Calculated properties

At the HSE06@PBE level, a neutral O vacancy (next to 1 Mg and 3 Zn) in ZnCdMgO3 in P3m1, #156 (24-atom simulation cell) shows a calculated largest energy gap near the Fermi level of 0.609 eV and a calculated highest occupied to lowest unoccupied eigenvalue gap of 0.609 eV.
According to DFT (PBEsol), N substituting for O (6-fold site) in tetragonal SrTiO3 in I4/mcm (16.7% N) has a calculated largest energy gap near the Fermi level of 0.900 eV and a calculated highest occupied to lowest unoccupied eigenvalue gap of 0.000 eV. As measured, undoped SrTiO3 (I4/mcm) has a band gap of 3.2 eV (single crystal, 4.2 K, spectroscopic ellipsometry).
According to PBE+D4, Si substituting for Ga (site 1 of 2) in Ga3AlP4 in P-42m, #111 (8.33% Si doping, +2.4% biaxial strain in the (001) plane) has a calculated largest energy gap near the Fermi level of 1.067 eV and a calculated highest occupied to lowest unoccupied eigenvalue gap of 0.000 eV.
According to PBE0, TiZr2HfO8 in Cmmm, #65 has a calculated largest energy gap near the Fermi level of 4.960 eV and a calculated highest occupied to lowest unoccupied eigenvalue gap of 4.960 eV.
At the DFT (PBE) level, Sn3TiO8 in Immm, #71 shows a calculated largest energy gap near the Fermi level of 1.723 eV and a calculated highest occupied to lowest unoccupied eigenvalue gap of 1.723 eV.
According to DFT (PBE), Ge substituting for N (site 2 of 2) in beta-silicon nitride (1 of 16 replaced) has a calculated largest energy gap near the Fermi level of 2.474 eV and a calculated highest occupied to lowest unoccupied eigenvalue gap of 0.000 eV. Measurements on undoped Si3N4 (amorphous) find a band gap of 5.0 eV (approximate value).
According to HSE06@PBE, a neutral Al-on-Ga antisite in GaAl2N3 in Cmc21 (24-atom cell) has a calculated largest energy gap near the Fermi level of 4.629 eV and a calculated highest occupied to lowest unoccupied eigenvalue gap of 4.629 eV. In the lab, GaAl2N3 (alloy, P63mc) shows a band gap of 4.87 eV (film, optical transmittance and reflectance).
At the DFT (LDA) level, Bi substituting for S in PbCaS2 in R-3m, #166 (1 of 14 replaced) shows a calculated largest energy gap near the Fermi level of 1.240 eV and a calculated highest occupied to lowest unoccupied eigenvalue gap of 0.000 eV.
At the B3LYP level, a neutral H interstitial in α-cristobalite silica (24-atom simulation cell) shows a calculated largest energy gap near the Fermi level of 5.174 eV, a calculated highest occupied to lowest unoccupied eigenvalue gap of 5.174 eV, a net μ_spin per cell of 1 μB and a largest atomic spin magnetic moment of 0.386 μB. In the lab, undoped SiO2 (quartz, P3121) shows a band gap of 9.0 eV (approximate).
According to DFT (PBEsol), MgSrSe2 in R-3m, #166 (-1.5% biaxial strain in the (0001) plane ({111} of the parent cubic lattice)) has a calculated largest energy gap near the Fermi level of 2.161 eV and a calculated highest occupied to lowest unoccupied eigenvalue gap of 2.161 eV.
According to revPBE, NbTaLu2O8 in P2, #3 has a calculated largest energy gap near the Fermi level of 3.631 eV and a calculated highest occupied to lowest unoccupied eigenvalue gap of 3.631 eV.
At the DFT (LDA) level, a neutral Mo antisite on the W site in MoWSe4 in C2/m, #12 (24-atom simulation cell) shows a calculated largest energy gap near the Fermi level of 0.870 eV and a calculated highest occupied to lowest unoccupied eigenvalue gap of 0.870 eV. Experimentally, Mo0.5W0.5Se2 (monolayer, P63/mmc) has an optical gap of 1.57 eV (monolayer, 300 K, photoluminescence).
At the hybrid DFT (HSE06) level, a freestanding sheet of InTe (indium monotelluride) shows a calculated largest energy gap near the Fermi level of 2.111 eV and a calculated highest occupied to lowest unoccupied eigenvalue gap of 2.111 eV.
At the PBE0@PBE level, a neutral Mg antisite on the Zn site (site 2 of 2) in Zn4CdMgO6 in P2/m, #10 (24-atom simulation cell) shows a calculated largest energy gap near the Fermi level of 3.314 eV and a calculated highest occupied to lowest unoccupied eigenvalue gap of 3.314 eV.
According to DFT (LDA), 6H-zinc sulfide has a calculated largest energy gap near the Fermi level of 2.027 eV and a calculated highest occupied to lowest unoccupied eigenvalue gap of 2.027 eV. Experimentally, it has a band gap of 3.84 eV (6H).
According to DFT (PBE), Y substituting for Cd in zinc-blende cadmium oxide (doped with 25% yttrium) has a calculated largest energy gap near the Fermi level of 0.860 eV and a calculated highest occupied to lowest unoccupied eigenvalue gap of 0.000 eV. In experiments on undoped CdO (phase not stated), the band gap is 0.84 eV (low-temperature data where available).
According to DFT (PBEsol), Pb substituting for In in InAlO3 in R32 (1 in 8) has a calculated largest energy gap near the Fermi level of 1.227 eV and a calculated highest occupied to lowest unoccupied eigenvalue gap of 0.000 eV.
At the DFT (PBEsol) level, YSeH in P-6m2 (under +0.5% of biaxial strain in the (0001) plane (on the ordered crystal's own axes)) shows a calculated largest energy gap near the Fermi level of 1.377 eV and a calculated highest occupied to lowest unoccupied eigenvalue gap of 1.377 eV.
At the HSE03 level, a neutral Ge vacancy (site 3 of 5) in SiGe5N8 in Pm, #6 (28-atom simulation cell) shows a calculated largest energy gap near the Fermi level of 1.538 eV, a calculated highest occupied to lowest unoccupied eigenvalue gap of 0.000 eV, a net μ_spin per cell of 4 μB and a largest atomic spin magnetic moment of 0.796 μB.
According to PW91, O substituting for N (next to 3 Ge) in Ge3Si3N8 in P-6, #174 (doped with 4.17% oxygen) has a calculated largest energy gap near the Fermi level of 2.794 eV and a calculated highest occupied to lowest unoccupied eigenvalue gap of 0.000 eV.
According to HSE06@PBE, a neutral Ge antisite on the Si site (next to 2 Ge and 2 Sn) in SnGeSi4 in P21, #4 (24-atom simulation cell) has a calculated largest energy gap near the Fermi level of 0.965 eV and a calculated highest occupied to lowest unoccupied eigenvalue gap of 0.965 eV.
According to DFT (LDA), Ge substituting for Sn in zinc-blende SnSi (1 of 16 replaced) has a calculated largest energy gap near the Fermi level of 0.279 eV and a calculated highest occupied to lowest unoccupied eigenvalue gap of 0.279 eV.
At the RPBE level, a neutral O vacancy (site 3 of 6) in Zr3HfO8 in Amm2, #38 (24-atom simulation cell) shows a calculated largest energy gap near the Fermi level of 2.591 eV and a calculated highest occupied to lowest unoccupied eigenvalue gap of 1.118 eV.
At the HSE06@PBE level, C substituting for N (site 8 of 8) in Sn3Ge2SiN8 in Pm (6.25% C) (remark: doubtful) shows a calculated largest energy gap near the Fermi level of 1.568 eV.